Computed values

CaAlF5 in P21/c; HSE; calculated Eg: 9.65 eV
AgHg2GaS4 in I-4; DD-r2SCANH with spin-orbit coupling; calculated Eg: 1.14 eV
maslovite (PtBiTe); r2SCAN+rVV10; calculated Eg: 0.00 eV [lab value: PtBiTe (pyrite type): band gap 0 eV (a metal, no gap)]
GdBO3 in C2/c; HSE; calculated Eg: 6.99 eV
strontium tin sulfide (SrSnS₃) in Pnma; HSE; calculated Eg: 1.58 eV
RhIn₂₄As₇Se₂₄ in Cm; HSE; calculated Eg: 1.12 eV
strontium zirconium oxide (Sr₂Zr₇O₁₆) in R3̄; r2SCAN0; calculated Eg: 6.88 eV
bismuth scandium molybdenum oxide (Bi₁₆Sc₁₅MoO₄₈) in R3; HSE; calculated Eg: 2.21 eV
Ti₁₅Ca₈GeO₄₀ in Cm; r2SCANh; calculated Eg: 4.23 eV
Li₂Pd₃Sn₂ intermetallic in R3m; r2SCAN+rVV10; calculated Eg: 0.00 eV
ZrGe₂O₆ in C2/c; G0W0 with spin-orbit coupling; calculated Eg: 7.08 eV
magnesium zinc oxide (MgZn₄O₅) in P3m1; DD-r2SCANH with spin-orbit coupling; calculated Eg: 3.75 eV [lab value: Mg0.2Zn0.8O (wurtzite, P63mc): band gap 3.58 eV (film, 300 K, UV-Vis transmittance and reflectance)]
magnesium hafnium niobium oxide (Mg₁₆Hf₇NbO₃₂) in C2/m; HSE; calculated Eg: 2.62 eV
Hg₃SeS₂ in Cc; HSE; calculated Eg: 0.17 eV
silver magnesium indium sulfide (Ag₂MgIn₂S₅) in C222₁; r²SCAN; calculated Eg: 1.26 eV
In3GaP4 in I-42m; HSE; calculated Eg: 1.67 eV [lab value: In0.75Ga0.25P (P63mc): band gap 1.6 eV (nanostructure, 10 K, photoluminescence assigned to band-to-band emission)]